{"compound": "RuZn3", "space_group": "I4/mmm", "experimental value": "volume = 13.80 Å³/atom (293 K, diffraction)", "method": "r2SCAN", "atomic volume [Å^3/atom]": 14}
{"compound": "PbNb15N20", "space_group": "Cm", "method": "r2SCAN", "atomic volume [Å^3/atom]": 12}
{"compound": "Pd7Al3", "space_group": "C2/m", "method": "r2SCAN", "atomic volume [Å^3/atom]": 14}
{"compound": "PdIrO4", "space_group": "P2/m", "system": "no spin", "method": "r2SCAN", "atomic volume [Å^3/atom]": 11}
{"compound": "Cs2LiVO4", "space_group": "Cmc2_1", "experimental value": "volume = 19.02 Å³/atom (diffraction)", "method": "r2SCAN+rVV10", "atomic volume [Å^3/atom]": 18}
{"compound": "Nd5Pd2Bi", "space_group": "I4/mcm", "method": "r2SCAN", "atomic volume [Å^3/atom]": 29}
{"compound": "Ga4AsP3", "space_group": "P-43m", "method": "r2SCAN", "atomic volume [Å^3/atom]": 21}
{"compound": "Mn3Si", "space_group": "P63/mmc", "experimental value": "Mn3Si (Fm-3m): volume = 11.67 Å³/atom (diffraction)", "method": "r2SCAN", "atomic volume [Å^3/atom]": 13}
{"compound": "Y18Cu6GeSi5S42", "space_group": "R3", "method": "r2SCANh", "atomic volume [Å^3/atom]": 20}
{"compound": "CaHgO2", "space_group": "R-3m", "method": "r2SCAN+rVV10", "atomic volume [Å^3/atom]": 17}
{"compound": "AuRuTe4", "space_group": "P2/m", "system": "no spin", "method": "r2SCAN", "atomic volume [Å^3/atom]": 27}
{"compound": "TlWCl6", "space_group": "Cm", "method": "r2SCAN", "atomic volume [Å^3/atom]": 30}
{"compound": "CuAu-type InGaAs2", "method": "r2SCAN", "atomic volume [Å^3/atom]": 26}
{"compound": "Mg8Cd4Zn4OS15", "space_group": "Cm", "method": "r2SCANh", "atomic volume [Å^3/atom]": 22}
{"compound": "TaW4", "space_group": "I4/m", "method": "r2SCAN", "atomic volume [Å^3/atom]": 16}
{"compound": "SrPd2In", "space_group": "P6_3/mmc", "method": "r2SCAN+rVV10", "atomic volume [Å^3/atom]": 23}
{"compound": "Al5As3S3", "space_group": "Pmm2", "method": "r2SCAN+rVV10", "atomic volume [Å^3/atom]": 23}
{"compound": "SrLaMgSbO6", "space_group": "P21", "method": "r2SCAN", "atomic volume [Å^3/atom]": 13}
{"compound": "Ca3Ga3Al", "space_group": "Imm2", "method": "r2SCAN", "atomic volume [Å^3/atom]": 25}
{"compound": "Hf4SnC3", "space_group": "P6_3/mmc", "method": "r2SCAN", "atomic volume [Å^3/atom]": 15}
{"compound": "SnGe2O6", "space_group": "C2", "method": "r2SCAN", "atomic volume [Å^3/atom]": 15}
{"compound": "PaAl4", "space_group": "Imma", "method": "r2SCAN", "atomic volume [Å^3/atom]": 19}
{"compound": "yuanjiangite (AuSn)", "experimental value": "volume = 22.35 Å³/atom (diffraction)", "method": "r2SCAN", "atomic volume [Å^3/atom]": 23}
{"compound": "Er2SnI2", "space_group": "R-3m", "method": "r2SCAN+rVV10", "atomic volume [Å^3/atom]": 34}